formula  space group  system  experiment  method  remark  result
Co2AlGe2  P-3m1, no. 164  -  -  hybrid DFT (HSE06)  -  formation energy -0.1 eV per atom
TaWNb2C4  P3m1, no. 156  -  -  DFT (r2SCAN)  -  density 11.05 g/cm³; mean distance to the nearest neighbour 2.229 Å; lattice constant a 3.012 Å; lattice constant c 11.45 Å; mean distance from the Nb site to its 6 nearest neighbours 2.271 Å
MgZrIrMn  F-43m, no. 216  -  -  hybrid DFT (HSE06)  -  density of states within about 0.2 eV of the Fermi level 0.238 states/eV per atom; spin polarisation near the Fermi level 99.83 %; shear modulus (Hill average) 60.53 GPa; Young's modulus (Hill average) 157.6 GPa; elastic constant C11 174.5 GPa; elastic constant C12 111.1 GPa
scheelite-type calcium molybdate  I4_1/a, no. 88  +1% biaxial strain parallel to (001)  unstrained CaMoO4 (I41/a): refractive index 1.97  HSE06+BSE  -  binding energy of the lowest direct exciton 1.396 eV; energy of the lowest bright exciton 3.812 eV; refractive index at 589 nm with excitons 2.102
CaSO4 (calcium sulphate)  Pmn2_1, no. 31  -  CaSO4 (anhydrite, Cmcm): bulk modulus 56.1 GPa  DFT (PBEsol)  -  bulk modulus 56 GPa
Ir2PtAl4  R-3m, no. 166  -  -  hybrid DFT (HSE06)  -  formation energy -1.1 eV per atom
AgNCS  P2_1/m, no. 11  -  AgNCS (C2/c): formation enthalpy 88 kJ/mol (298 K)  rVV10  -  formation energy 0.2 eV per atom
ScPt2In  P4/mmm, no. 123  -  -  hybrid DFT (HSE06)  -  elastic constant C13 115.6 GPa; elastic constant C33 231.0 GPa; elastic constant C44 65.41 GPa; Poisson's ratio (Hill average) 0.343
beta-SrBr2  Fm-3m  -  -  DFT (PBEsol)  without LO-TO splitting  highest zone-center phonon 113 cm⁻¹
V2PdN  P6_3/mmc, no. 194  -  -  DFT (PBEsol)  -  volume 11 Å³ per atom
CsSnBr3 (cesium tin tribromide)  I4/mcm, no. 140  -  -  DFT (PBEsol)  -  computed band gap 0.4 eV
Ti4GeC2P  P-6m2, no. 187  fixed Hf4GeC2P cell  -  HISS  doubtful: the average over energy may be far from the value at the Fermi level itself, and can even change the other way  density of states within about 0.2 eV of the Fermi level 0.310 states/eV per atom
TaV3Si2C2  P3m1  -  -  MACE-MPA-0 (machine-learned potential)  -  elastic constant C44 142.6 GPa; Poisson's ratio (Hill average) 0.275; longitudinal speed of sound in a polycrystal 6.954 km/s; transverse speed of sound in a polycrystal 3.873 km/s; elastic Debye temperature 561.3 K
CaCu2GeS4  I222  -  -  GW (G0W0 from HSE06)  -  computed smallest direct gap 2.596 eV
GaAl2P2As  Imm2, no. 44  -  -  DFT (r2SCAN)  -  lowest optical phonon at the zone centre (negative if imaginary) 99.98 cm⁻¹; mean lattice thermal conductivity at 300 K 40.73 W/(m K); mean lattice thermal conductivity at 300 K with a single isotope of each element 41.35 W/(m K)
Ba3Cd3SbAs2H3  R3, no. 146  -  -  DFT (PBEsol)  -  electron effective mass 0.15 electron masses
ordered Sn0.4Ge0.6S0.4Te0.6  Cm, no. 8  -0.5% [100] uniaxial strain  -  hybrid DFT (HSE06)  without LO-TO splitting  highest zone-center phonon 254 cm⁻¹
ordered In0.5Ga0.5P0.5As0.5  Pmm2, no. 25  -3.6% [001] uniaxial strain  -  DFT (r2SCAN)  -  volume 24 Å³ per atom
SbVO4  C2  -  -  SevenNet-0+D3(BJ) (machine-learned potential)  -  volume 16 Å³ per atom
HfTaVC2  C2  -  -  WC  -  density of states within about 0.4 eV of the Fermi level 0.369 states/eV per atom
In5AlP4Sb2  P3m1, no. 156  -0.75% [1-100] uniaxial strain  -  DFT (r2SCAN)  -  computed band gap 0.0 eV
Ta3InC  Cmcm, no. 63  -  -  vdW-DF  -  density of states within about 0.2 eV of the Fermi level 0.411 states/eV per atom
Ru3Cu2Al5  P2/m, no. 10  -  -  DFT (r2SCAN)  -  volume 13 Å³ per atom
ordered Mg0.75Zn0.25O  P-43m, no. 215  under an applied pressure of 4 GPa  -  DFT (r2SCAN)  -  lattice constant a 4.513 Å; density 3.655 g/cm³; mean distance to the nearest neighbour 1.951 Å; shortest distance from Mg to its first shell of neighbours 1.948 Å; longest distance from Mg to its first shell of neighbours 1.948 Å; change in volume -2.772 %
Ba4Pt2ZnCuSb4  Imm2, no. 44  -1% [001] uniaxial strain  -  PET-OMat-S (machine-learned potential)  without LO-TO splitting  highest zone-center phonon 176 cm⁻¹
Mg2InN  R-3m  -  -  DFT (LDA)  -  density of states within about 0.2 eV of the Fermi level 0.275 states/eV per atom; mean Fermi velocity 5.438 10⁵ m/s
LiNiBr4  I-4  -  -  DFT (PBEsol)  -  volume 29 Å³ per atom
ordered TaSi1.5Ge0.5C2  I-4m2, no. 119  -4.5% biaxial strain parallel to (110)  -  DFT (LDA)  -  density of states within about 0.2 eV of the Fermi level 0.535 states/eV per atom
CaMgAu2  P4/mmm, no. 123  under +3.6% shear between [100] and [001]  -  r2SCAN+SOC  -  density of states within about 0.2 eV of the Fermi level 0.353 states/eV per atom; mean Fermi velocity 8.771 10⁵ m/s; energy relative to the unstrained cell 2.620 meV/atom; shear stress 1.155 GPa
CaCo2SiGe  I4mm, no. 107  -  -  vdW-DF-cx  -  volume 15 Å³ per atom
ordered W0.75Mo0.25SeTe  Pmm2, no. 25  -  -  DFT (r2SCAN)  doubtful  hole mass (harmonic mean over directions) 1.181 m_e
VRu3  Pm-3m, no. 221  -  -  hybrid DFT (HSE06)  -  computed band gap 0.0 eV